Simulation summary

Be₃OsTc₂ (space group P6₃/mmc, No. 194)
functional: r2SCAN
E_form: -0.25 eV atom⁻¹

PdCuSn (space group P63/mmc)
functional: r2SCAN
incompressibility: 129 GPa

KMn2SbTe (space group I4mm)
functional: r²SCAN+rVV10
net magnetic moment μ: 0.00 μB/atom

Cs2MnBrCl4 (space group P4/mmm), double counting: following, kelvin: 600
functional: PBEsol+DMFT at 600 K, paramagnetic
paramagnetic bandgap Eg calculated with DMFT: 0.2 eV
largest dynamically screened local magnetic moment along a single axis in the paramagnetic phase (DMFT): 4.1 Bohr magnetons
highest DMFT-calculated instantaneous local moment along the quantization axis: 4.14 Bohr magnetons

Ra2AcSbO6 (space group P21)
functional: HSE06
calculated band gap: 4.59 eV

Os₃RuMn (space group Cmcm, No. 63), double counting: fixed, kelvin: 600
functional: PBEsol+DMFT at 600 K with a fixed double counting, paramagnetic
DMFT gap in the paramagnetic phase: 0.0 eV
m*/m_DFT from DMFT: 1.3
γ per formula unit (DMFT): 13.3 mJ/(mol K²)
long-time local moment from DMFT: 0.7 Bohr magnetons
instantaneous on-site magnetic moment m_inst (DMFT): 2.22 Bohr magnetons

BiBaCs (space group Pnma, No. 62)
functional: r²SCAN+rVV10
elastic shear modulus: 7 GPa
Young's modulus (Y): 19 GPa

Cd₄TlAsSe₄ (space group Imm2, No. 44)
functional: HSE06
calculated lowest direct bandgap: 0.79 eV

TlAlCrF7 (space group Pc)
functional: r²SCAN+rVV10
mass per unit volume: 5.47 g/cm³
energy relative to the most stable decomposition products: 7 meV/atom
E_coh: 4.83 eV atom⁻¹

GeBr₂ (space group Pmn2₁, No. 31)
functional: r²SCAN+rVV10
mass per unit volume: 4.25 g/cm³
energy relative to the most stable decomposition products: 39 meV/atom
E_coh: 2.87 eV atom⁻¹

Cs2PdCl4 (space group P4/mmm)
functional: HSE06
calculated band gap: 3.43 eV

NbK₂Cl₄F₂ (space group C2/m, No. 12)
functional: r2SCAN
largest transfer integral within the frontier d-band manifold: 0.053 eV
on-site energy spread within the frontier d manifold: 0.00 eV
energy width of the frontier d-orbital band: 0.44 eV
electronic dimensionality from the connectivity of the dominant hopping integrals: 2

UGeO₄ (space group I4₁/amd, No. 141)
functional: r2SCAN
mean atomic volume: 13.7 Å3/atom
measured: UGeO4 (I41/a): volume 12.09 Å³/atom (diffraction)

Ca3La3Sb4 (space group Cmmm)
functional: r2SCAN
mean atomic volume: 32.4 Å3/atom

AuAgK₂ (space group Fm3̄m, No. 225)
functional: r²SCAN+rVV10
E_form: -0.02 eV atom⁻¹

Pd₂Rh₂V (space group Cmmm, No. 65)
functional: r2SCAN
net magnetic moment μ: 0.00 μB/atom

Be₃ScAs₃ (space group P6₃/mmc, No. 194)
functional: r2SCAN
net magnetic moment μ: 0.00 μB/atom

CmPS (space group Pnma, No. 62)
functional: r²SCAN+rVV10
largest atomic magnetic moment: 6.68 Bohr magnetons
Js: 0.00 T
Fermi-level spin polarization magnitude: 0.0 %
FM stabilisation energy against the most favourable competing order: -16 meV per magnetic atom

Eu₂O₂H (space group R3m, No. 160)
functional: PBE
E_form: -2.18 eV atom⁻¹

AuKTe₂ (space group P4/mbm, No. 127)
functional: r²SCAN+rVV10
mass per unit volume: 6.24 g/cm³
energy relative to the most stable decomposition products: -15 meV/atom
E_coh: 3.02 eV atom⁻¹

orthorhombic HfSrO₃ (space group Pnma, No. 62)
functional: r²SCANh
E_form: -3.67 eV atom⁻¹
measured: formation enthalpy -1784 kJ/mol (298 K, Kubaschewski's thermochemical tables)

BiP₆F₃ (space group P1̄, No. 2)
functional: r²SCAN+rVV10
mass per unit volume: 4.24 g/cm³
energy relative to the most stable decomposition products: 30 meV/atom
E_coh: 3.69 eV atom⁻¹

Cs2InGaBr6 (space group Fm-3m)
functional: r2SCAN
net magnetic moment μ: 0.00 μB/atom

Mn₃Ag₂O₈ (space group C2/m, No. 12)
functional: r²SCAN+U
net magnetic moment μ: 0.54 μB/atom

TlTaBr6 (space group F-43m)
functional: r²SCAN+rVV10
net magnetic moment μ: 0.00 μB/atom

LiYbAs (space group Pnma)
functional: r2SCAN
E_form: -1.20 eV atom⁻¹

Cu₂KF₅ (space group C2/c, No. 15)
functional: r2SCAN
calculated band gap: 1.29 eV

V₅As₃ (space group Pnma, No. 62), NM calculation
functional: r²SCAN+rVV10
incompressibility: 170 GPa

MgSrSi₂O₆ (space group C2/c, No. 15)
functional: PBE
mass per unit volume: 3.67 g/cm³
energy relative to the most stable decomposition products: 8 meV/atom
E_coh: 6.00 eV atom⁻¹

Cs2PtPo2 (space group Cmc21)
functional: r²SCAN+rVV10
mean atomic volume: 40.6 Å3/atom

Ag₃F₁₄ (space group I4/m, No. 87)
functional: PBE
largest atomic magnetic moment: 0.10 Bohr magnetons
Js: 0.04 T
Fermi-level spin polarization magnitude: 97 %
FM stabilisation energy against the most favourable competing order: 12 meV per magnetic atom

Mg₄Se₃ (space group P4̄3m, No. 215)
functional: r2SCAN
electron effective mass m*: 0.23 m_0